First-principles data

Fe3Pd3Mn2 (Pmmm, No. 47) (-0.8% (001) biaxial strain) was studied in PET-OMat-S (machine-learned potential) (remark: not the ground state), where its V/N equals 13.9 Å³/atom. Within PET-MAD-S 1.6+D3(BJ) (machine-learned potential), MgZn4Se4Te (Imm2, No. 44) is found to have a V/N of 24.1 Å³/atom. Nb4Li3 (P6/mmm) was studied in PET-OMat-S (machine-learned potential), where its V/N equals 16.6 Å³/atom. Sc4AuCu2Zn (R-3m, No. 166) was studied in LDA, where its V/N equals 16.7 Å³/atom. Within SevenNet-0 (machine-learned potential), CuCoP2O7 (C2, No. 5) (8 GPa) is found to have a V/N of 10.3 Å³/atom. As measured, CuCoP2O7 (P1) at ambient pressure has a volume of 10.79 Å³/atom (293 K, diffraction). Ag2InGaO4 (P-3m1) was studied in PBEsol, where its V/N equals 13.3 Å³/atom. SiSSe (Pm) was studied in MACE-MPA-0+D3(BJ) (machine-learned potential), where its V/N equals 23.1 Å³/atom. Within EAM (force field), WMo6 (C2/m, No. 12) (+0.8% (001) biaxial strain) is found to have a V/N of 15.8 Å³/atom. Within r2SCAN+D3(BJ), C2H3P (Cmc2_1, No. 36) is found to have a V/N of 13.2 Å³/atom. LiIr2AuO6 (R3) was studied in mBEEF, where its V/N equals 10.7 Å³/atom. langasite-type La3Ga5SnO14 (-2% (0001) biaxial strain) was studied in r2SCAN, where its V/N equals 13.1 Å³/atom. Experiment gives unstrained La3Ga5SnO14 (P321) a volume of 13.19 Å³/atom (diffraction). Cu2MnSiS3Se (Cm, No. 8) (5 GPa) was studied in HSE06, where its V/N equals 18.4 Å³/atom. Sr2CoH5 (I4mm, No. 107) was studied in MACE-MPA-0 (machine-learned potential), where its V/N equals 12.8 Å³/atom. PuPt2Si2 (P4/nmm, No. 129) was studied in r2SCAN (remark: not the ground state), where its V/N equals 17.5 Å³/atom. CdCuZn2O4 (P2/m) (at 4 GPa) was studied in PBEsol, where its V/N equals 10.4 Å³/atom. Cs3NaTe4 (Immm, No. 71) was studied in PBEsol, where its V/N equals 47.0 Å³/atom. Rb2Ag2HfSe4 (C222, No. 21) was studied in r2SCAN, where its V/N equals 30.3 Å³/atom. Within PBEsol, Ta4Co (I4/m, No. 87) (remark: doubtful: it relaxed to a cell whose proportions differ from the given one's by over 8%) is found to have a V/N of 16.2 Å³/atom. Ti6ZnSn (P4/mmm, No. 123) (-0.75% (001) biaxial strain) was studied in PET-MAD-S 1.6 (machine-learned potential), where its V/N equals 17.0 Å³/atom. Within PBEsol, wurtzite MgSe (P6_3mc, No. 186) (-1.5% axial strain in the [1-100] direction) is found to have a V/N of 26.0 Å³/atom. Mg2RhAl3 (R-3m, No. 166) (15 GPa) was studied in PBEsol, where its V/N equals 14.7 Å³/atom. Cs2AgCuBr6 (I4/mmm) (+1% biaxial strain in the (001) plane) was studied in vdW-DF-cx, where its V/N equals 30.3 Å³/atom. Within EAM (force field), Fe3CoPt2Ni2 (Pmmm, No. 47) is found to have a V/N of 11.7 Å³/atom. Within AM05+U, CuFeO2 (P6_3/mmc, No. 194) (parallel spin alignment) (remark: doubtful: it relaxed to a cell whose proportions differ from the given one's by over 8%) is found to have a V/N of 11.1 Å³/atom. As measured, CuFeO2 (R-3m) has a volume of 11.41 Å³/atom (diffraction). Within rigid-ion Morse (force field), BaSr3Zr4O12 (P-42m) (+0.5% biaxial strain in the (001) plane) is found to have a V/N of 14.4 Å³/atom. Within LDA, MgHg5SeTe5 (P3m1, No. 156) (-2.25% axial strain in the [1-100] direction) is found to have a V/N of 32.1 Å³/atom. BaPbSeTe (R3m, No. 160) was studied in HSE06, where its V/N equals 35.9 Å³/atom. Within LDA, Mg2ScN (R-3m, No. 166) is found to have a V/N of 16.8 Å³/atom. Within r2SCAN, TiNb2Ru4Al (R-3m, No. 166) (+1% (0001) biaxial strain) is found to have a V/N of 15.0 Å³/atom. Within HSE06, PbCd2ZnSe4 (P1, No. 1) is found to have a V/N of 27.2 Å³/atom. Within rigid-ion Morse (force field), Li2ZnTi3O8 (P2_13, No. 198) (-1.6% (001) biaxial strain) is found to have a V/N of 10.4 Å³/atom. Al2SeSCl2 (Pm, No. 6) (-2.4% axial strain in the [010] direction) was studied in r2SCAN+D4, where its V/N equals 24.2 Å³/atom.